Computed values

We ran WC+SOC on In₂ZnAl₃ in No. 123 (remark: doubtful) and found that its density of electronic states g(E) within roughly 0.2 eV on either side of the Fermi level is 0.400 states/eV per atom.
When CsCdClBr2 in P21/m is calculated with GGA-PBEsol, the formation energy is -1.42 eV atom⁻¹.
When CrSiTe3 in R-3 (+0.8% uniaxial strain along [1-100]) is calculated with rVV10, the net magnetization is 0.60 μB per atom. In experiments on unstrained CrSiTe3 (layered van der Waals honeycomb, R-3), the saturation moment per atom is 0.6 μB (single crystal, 2 K, isothermal magnetization).
We ran GGA-PBEsol on CoIrMnGe in No. 216 (at 6 GPa) and found that its net magnetization is 1.25 μB per atom.
When ZnPtF₆ in No. 148 is calculated with HSE06, the theoretical smallest direct gap is 4.364 eV.
We ran r²SCAN+D3(BJ)-ATM on SrGa2S4 in I422 and found that its theoretical bandgap is 3.15 eV. Experimentally, SrGa2S4 (orthorhombic, Fddd) has a band gap of 4.4 eV.
We ran LDA on NbZrSiC in No. 186 and found that its formation energy is -0.76 eV atom⁻¹.
We ran LDA on GaMnO₃ in No. 194 (cell parameters taken from NiGaO₃) and found that its net magnetization is 0.80 μB per atom.
We ran HSE06 on Pt₂CsFr₃H₄ in No. 38 ((100) plane strained biaxially by +1.5%) and found that its lattice parameter a is 6.374 Å, its b is 6.517 Å, its unit cell dimension c is 13.89 Å, its ρ is 6.887 g/cm^3, its ⟨d_NN⟩ is 2.279 Å and its shortest Fr–neighbor distance in the first coordination shell is 3.192 Å.
We ran GGA-PBEsol on Heusler Ga₂RhLi and found that its atomic volume is 13.4 Å³/atom. When it is measured, the volume is 13.55 Å³/atom (diffraction).
When Ra2SrBr6 in P-62m is calculated with GGA-PBEsol, the static dielectric constant is 10.3.
We ran LDA on Sn₂GeSe₃ in No. 156 ((112̄0) plane strained biaxially by -0.8%) and found that its atomic volume is 23.9 Å³/atom.
When Mo₃Co in No. 71 (+1% [001] uniaxial strain, lateral dimensions fixed) is calculated with PBEsol+DMFT, the theoretical bandgap is 0.00 eV.
When hcp Cd in P63/mmc (-1.5% uniaxial strain along [11-20]) is calculated with HSE06, the lowest optical phonon frequency at Γ (imaginary shown as negative) is 39.91 cm^-1.
We ran r²SCAN+D3(BJ) on AgCuSe₄O₁₀ in No. 2 and found that its atomic volume is 14.5 Å³/atom.
When Ca2AuAs in Fm-3m is calculated with HSE06 (remark: without LO-TO splitting), the highest optical phonon frequency at Γ is 192 cm^-1.